Calculated properties

cubic Ni7Co (space group Fm-3m, No. 225), -0.5% equibiaxial strain in (001) / MACE-MPA-0 (machine-learned potential) / volume 11 Å³ per atom
rhombohedral Sc6C3N2 (space group R-3m, No. 166) / DFT-r2SCAN / volume 15 Å³ per atom
monoclinic ScOI (scandium oxyiodide) (space group C2/m, No. 12) / PET-MAD-S 1.6+D3(BJ) (machine-learned potential) / volume 22 Å³ per atom
tetragonal Ga2Sc3N5 (space group I-4m2, No. 119) / optPBE-vdW / volume 14 Å³ per atom
hexagonal LaGe4C4 (space group P-6m2, No. 187) / PBEsol+D3(BJ) / volume 19 Å³ per atom
Ag9Cu (space group C2/m), -1% uniaxial strain along [001] / EAM (force field) / volume 17 Å³ per atom
monoclinic CaSrTeO5 (space group Cm, No. 8) / SevenNet-l3i5 (machine-learned potential) / volume 16 Å³ per atom
cubic HgSe (mercury selenide) (space group I-43m, No. 217) / Stillinger-Weber (force field) / volume 40 Å³ per atom [measured: HgSe (F-43m): volume 28.15 Å³/atom (diffraction)]
cubic SnSr3S (space group Pm-3m, No. 221) / MS2 / volume 36 Å³ per atom
Zr4Si5Ge3 (space group Cm) / DFT-HSE06 / volume 17 Å³ per atom
EuGe2-type barium disilicide, +0.75% equibiaxial strain in (11-20) / PET-OMat-S (machine-learned potential) / volume 26 Å³ per atom [measured: unstrained BaSi2 (P-3m1): volume 25.20 Å³/atom (diffraction)]
hexagonal Al6MnGe2 (space group P-62m, No. 189) / DFT-r2SCAN / volume 16 Å³ per atom